Calculated properties

PBEsol gives YLi2RbCl6 (space group R-3) (2 GPa) a volume of 25.7 Å³ per atom.
HSE06 predicts that Bi2Se3 (space group P21/m) has a volume of 32.5 Å³ per atom. Experiment gives Bi2Se3 (R-3m) a volume of 28.38 Å³/atom (diffraction).
SCAN predicts that ZnMgSrSi2 (space group I-4m2) has a volume of 20.4 Å³ per atom.
r2SCAN gives Au2YAs2 (space group P-3m1) a volume of 21.5 Å³ per atom.
BEEF-vdW gives PbAu3Ba2 (space group Pmm2) a volume of 31.7 Å³ per atom.
HSE06 predicts that AlTlPAs (space group P-4m2) has a volume of 24.9 Å³ per atom.
HSE06 gives AuMoV2 (space group P4/mmm) a volume of 14.7 Å³ per atom.
r2SCAN gives ThHfF8 (space group I-4m2) a volume of 13.9 Å³ per atom.
PET-OMat-S (machine-learned potential) gives Na2GeBr3Cl (space group Amm2) a volume of 30.0 Å³ per atom.
AM05 gives ordered Mg0.75Zn0.25O (space group Cmmm) (2 GPa) a volume of 9.5 Å³ per atom.
PET-MAD-S 1.6 (machine-learned potential) gives Mg2LaCuP3 (space group P63/mmc) a volume of 22.1 Å³ per atom.
r²SCAN+rVV10 predicts that Sc4AlN5 (space group I4/m) has a volume of 10.8 Å³ per atom.